How well do first-principles methods describe bismite (Bi2O3)?

### Thermal expansion at 300 K
| source | value | notes |
|---|---|---|
| r²SCAN, quasi-harmonic to first order | 9.3 10⁻⁶/K | calculated |
| r²SCAN+rVV10, quasi-harmonic to first order | 9.5 10⁻⁶/K | calculated |
| r2SCAN | 10.4 10⁻⁶/K | calculated |
| r²SCAN+rVV10 | 10.4 10⁻⁶/K | calculated |
| experiment | 11 10⁻⁶/K | powder, 295 to 1003 K, high-temperature X-ray diffraction |
| experiment | 14 10⁻⁶/K | α, 298 to 1003 K |

### Debye temperature
| source | value | notes |
|---|---|---|
| r²SCAN+D4 | 237 K | calculated |
| AM05 | 229 K | calculated |
| r2SCAN | 230 K | calculated |
| SCAN | 246 K | calculated |
| PBE0 | 224 K | calculated |
| PBE+D3 | 239 K | calculated |
| vdW-DF2 | 219 K | calculated |
| vdW-DF-cx | 240 K | calculated |
| rev-vdW-DF2 | 237 K | calculated |
| rVV10 | 236 K | calculated |
| r²SCAN+D3 | 239 K | calculated |
| PBE | 219 K | calculated |
| LDA | 247 K | calculated |
| PBEsol | 238 K | calculated |
| experiment | 316 K | α |

### Formation energy
| source | value | notes |
|---|---|---|
| vdW-DF2 | -1.388 eV/atom | calculated |
| optB86b-vdW | -1.335 eV/atom | calculated |
| MS2 | -1.201 eV/atom | calculated |
| r2SCAN | -1.284 eV/atom | calculated |
| rev-vdW-DF2 | -1.32 eV/atom | calculated |
| r²SCAN0 | -1.176 eV/atom | calculated |
| LDA | -1.458 eV/atom | calculated |
| optB88-vdW | -1.379 eV/atom | calculated |
| RPBE | -1.065 eV/atom | calculated |
| HSE06 | -1.107 eV/atom | calculated |
| PBE0 | -1.126 eV/atom | calculated |
| PBE | -1.192 eV/atom | calculated |
| vdW-DF-cx | -1.288 eV/atom | calculated |
| PBEsol | -1.254 eV/atom | calculated |
| experiment | -573.9 kJ/mol, or -1.19 eV/atom | formation enthalpy |
| experiment | -577 kJ/mol, or -1.196 eV/atom | formation enthalpy, 298 K |

### Density
| source | value | notes |
|---|---|---|
| HSE06+D3 | 9.73 g/cm³ | calculated |
| r²SCAN+D4 | 9.44 g/cm³ | calculated |
| PBEsol | 9.515 g/cm³ | calculated |
| PBE | 8.93 g/cm³ | calculated |
| r²SCAN+rVV10 | 9.52 g/cm³ | calculated |
| r²SCANh | 9.28 g/cm³ | calculated |
| HSEsol | 9.56 g/cm³ | calculated |
| HSE06 | 9.08 g/cm³ | calculated |
| r2SCAN | 9.27 g/cm³ | calculated |
| r²SCAN+U | 9.27 g/cm³ | calculated |
| experiment | 9.2 g/cm³ | α, directly measured density |
| experiment | 9.04 g/cm³ | monoclinic |